Calculated properties

AlBN2 (space group R3m, No. 160), +0.5% [0001] uniaxial strain by PBEsol+D3(BJ) -> calculated smallest direct gap 3.811 eV
RbC8 (rubidium graphite) (space group P6/mmm, No. 191) by DFT (PBEsol) -> density of states within about 0.2 eV of the Fermi level 0.238 states/eV per atom, shear modulus (Hill average) 70.31 GPa, Young's modulus (Hill average) 172.0 GPa, elastic constant C11 606.7 GPa, elastic constant C12 88.31 GPa, elastic constant C13 13.12 GPa
PtAgCuAl (space group Pmmm, No. 47) by DFT-LDA -> density of states within about 0.2 eV of the Fermi level 0.370 states/eV per atom, mean Fermi velocity 7.193 10⁵ m/s
Na2BiSbTe4 (space group C2/m, No. 12) by PET-OMat-S (machine-learned potential) -> lowest optical phonon at the zone centre (negative if imaginary) 42.15 cm⁻¹
rhombohedral bismuth selenide, biaxially strained by +3% in the (0001) plane, cell otherwise fixed by PBE+D3(BJ) (remark: without LO-TO splitting) -> highest zone-center phonon frequency 166 cm⁻¹ [measured: Bi2Se3 (R-3m): highest zone-centre phonon 178 cm⁻¹ (at 4 K, by Raman scattering, on a single crystal)]
PbBr2 (lead bromide) (space group Pnma, No. 62), +2% strain along the [100] axis, no transverse cell relaxation by rev-vdW-DF2 -> mean distance to the nearest neighbour 3.064 Å, shortest distance from Pb to its first shell of neighbours 3.063 Å, longest distance from Pb to its first shell of neighbours 3.065 Å
IrPt3Al4 (space group Pm, No. 6) by PET-OMat-S (machine-learned potential) -> volume 15.5 Å³ per atom
SrTaNb2C6 (space group Cm, No. 8) by DFT (PBE) -> lattice constant a 6.915 Å, lattice constant b 11.53 Å, lattice constant c 3.357 Å, density 6.881 g/cm³, mean distance to the nearest neighbour 1.731 Å, β of the conventional cell 108.3 °
GaS (space group P-6m2), +3% biaxial strain in the (0001) plane by PBE+D3(BJ) -> lowest optical phonon at the zone centre (negative if imaginary) 23.93 cm⁻¹
Hf2ZrS2Se4 (space group Cm, No. 8), pressure: 2 GPa by PBE+D3(BJ) -> volume 22.3 Å³ per atom
Ti4Al2CN (space group P-3m1), +2.25% biaxial strain in the (0001) plane, other dimensions held by DFT (PBE) -> mean distance to the nearest neighbour 2.313 Å, shortest distance from C to its first shell of neighbours 2.127 Å, longest distance from C to its first shell of neighbours 2.127 Å
B20 chromium monosilicide by SCAN -> net magnetic moment 0.63 μB per atom
Ag2CuAl (space group P3m1), +1.6% uniaxial strain along [11-20] by EAM (force field) -> volume 15.9 Å³ per atom
MgZnO2 (space group Pmn21, No. 31), -0.8% [001] uniaxial strain by DFT (PBE) -> volume 12.2 Å³ per atom
KBiTi2O6 (space group I-42m, No. 121) by DFT (PBEsol) -> formation energy -2.48 eV per atom
LaSc2N3 (space group P-3m1, No. 164) by DFT (PBE) -> volume 13.7 Å³ per atom